PBEsol run on monoclinic Ca₄ZnCuO₆ (C2/m) finished: net magnetic moment = 0.08 μB per atom
SCAN run on tetragonal Mn₂CoGa (P4mm), at the lattice parameters of Mn₂CoAl finished: net magnetic moment = 1.95 μB per atom [expt.: unstrained Mn2CoGa (F-43m): saturation moment per atom 0.5125 μB (polycrystal, 5 K, SQUID VSM magnetisation)]